First-principles data

formula & space group & system & functional & result & expt. \\
\hline
Ni2CoPdSi8 & R-3m & under 6 GPa & MACE-MPA-0 (machine-learned potential) & volume 14 Å³/atom & - \\
PdSn3 & Cmce & +2% biaxial strain in the (100) plane & PBEsol & volume 23 Å³/atom & unstrained PdSn3 (Cmce): volume = 22.45 Å³/atom (diffraction) \\
Bi3Sr4Li4Sb & I4mm & +0.75% [100] uniaxial strain & HSE06 & calculated band gap 1.2 eV & - \\
C5H8Te3 & C2/c & under 2 GPa & HSE06+D3 & calculated smallest direct gap 1.319 eV; hole mass (harmonic mean over directions) 0.980 m_e & - \\